crystal, symmetry, case, method, magnetic moment [μB per atom], experiment
perovskite RbMnF3, Pm-3m, +2.4% biaxial strain in the (001) plane, PBE, 0.00, -
NiAs-type MnSb, P6₃/mmc, opposite spins on successive (0001) layers, PBEsol, 0.00, MnSb (P63/mmc): saturation moment per atom 1.75 μB
FeNi, Fd3̄m, -, r²SCAN, 1.80, "Fe0.5Ni0.5 (alloy, Fm-3m): saturation moment per atom 1.65 μB (magnetisation)"
Ni₂Pt₃Co₃, Pmm2, -, LDA, 0.91, -
SbMnO₃, I4mm, -, rev-vdW-DF2, 0.00, -
CuCo, P6₃/mmc, -, rSCAN, 0.89, -
ReCl₆, R3̄, "-3% uniaxial deformation along [0001], cell otherwise fixed", rev-vdW-DF2, 0.14, -
PbNiCoMn, F4̄3m, -, PBEsol, 1.29, -